TaSi7C8 (R3m); LAK (remark: doubtful: it includes the strain energy of another functional's geometry); formation energy from the elements: -0.18 eV atom⁻¹
GaAsP$_2$Te$_6$ (R3, no. 146); rVV10; formation energy from the elements: 0.08 eV atom⁻¹
Ba2ZrPbO6 (I4/m); DFT-PBEsol; formation energy from the elements: -2.63 eV atom⁻¹
Bi$_8$Se$_9$ (R-3m, no. 166); SevenNet-l3i5+D3(BJ) (machine-learned potential); formation energy from the elements: -0.36 eV atom⁻¹ [experiment: formation enthalpy -500 kJ/mol (powder, 298 K, EMF of concentration cells)]
hafnium dioxide (HfO$_2$) (P3$_1$21, no. 152); rSCAN (remark: doubtful: it includes the strain energy of another functional's geometry); formation energy from the elements: -3.53 eV atom⁻¹ [experiment: HfO2 (phase not stated): formation enthalpy -271.5 kcal/mol (298 K)]
Pt$_2$PdNiSi$_4$ (Pm, no. 6); PET-OMat-S (machine-learned potential); formation energy from the elements: -0.58 eV atom⁻¹
PbZnSSe (Pmm2); DFT-PBE; formation energy from the elements: -0.44 eV atom⁻¹
titania (TiO$_2$) (P3$_1$21, no. 152); DFT-PBEsol; formation energy from the elements: -3.03 eV atom⁻¹ [experiment: TiO2 (phase not stated): formation enthalpy -944.7 kJ/mol (298 K)]
MoB2 (P63/mmc); MACE-MPA-0 (machine-learned potential); formation energy from the elements: -0.45 eV atom⁻¹ [experiment: MoB2 (hexagonal, P6/mmm): formation enthalpy -96.2 kJ/mol (298 K)]
AlInO$_3$ (R3c, no. 161); DFT (LDA); formation energy from the elements: -2.56 eV atom⁻¹
CaZrAg$_2$Pb$_2$ (P-62m, no. 189); DFT-PBE; formation energy from the elements: -0.19 eV atom⁻¹
ZrMoS$_4$, isolated sheet; DFT-r2SCAN (remark: doubtful: it includes the strain energy of another functional's geometry); formation energy from the elements: -1.16 eV atom⁻¹
HfZr$_4$N$_5$ (Immm, no. 71); DFT-PBE; formation energy from the elements: -1.95 eV atom⁻¹
Hf2SiGe (Pmmm); PET-OMAD-S (machine-learned potential); formation energy from the elements: -0.53 eV atom⁻¹
FePtNi$_2$ (R-3m, no. 166); DFT-PBE; formation energy from the elements: -0.03 eV atom⁻¹
HfTa$_3$O$_8$ (P4/mmm, no. 123); MACE-MPA-0 (machine-learned potential); formation energy from the elements: -2.81 eV atom⁻¹
Pd$_2$GeSi (Pmc2$_1$, no. 26); DFT-r2SCAN (remark: doubtful: it includes the strain energy of another functional's geometry); formation energy from the elements: -0.45 eV atom⁻¹
Ga$_3$Al$_5$N$_8$ (P3m1, no. 156), P3m1 order with 12% unlike pairs; WC (remark: doubtful: it includes the strain energy of another functional's geometry); formation energy from the elements: -1.10 eV atom⁻¹
BaLaLi10 (Pmmm); PET-MAD-S 1.6 (machine-learned potential) (remark: doubtful: it relaxed to a cell whose proportions differ from the given one's by over 8%); formation energy from the elements: 0.08 eV atom⁻¹
InSc$_4$AlSb$_6$ (Cm, no. 8); DFT-PBE; formation energy from the elements: -0.32 eV atom⁻¹
Ga$_2$Al$_3$As$_4$Sb (R3m, no. 160); DFT-PBEsol; formation energy from the elements: -0.30 eV atom⁻¹
FePt$_2$Ni$_9$ (P4/mmm, no. 123); DFT (LDA) (remark: doubtful: it includes the strain energy of another functional's geometry); formation energy from the elements: -0.01 eV atom⁻¹
strontium zinc oxide (SrZnO$_2$) (Pnma, no. 62); DFT-r2SCAN; formation energy from the elements: -2.32 eV atom⁻¹
MgHfAgTl (F-43m, no. 216); PET-OMat-S (machine-learned potential); formation energy from the elements: 0.05 eV atom⁻¹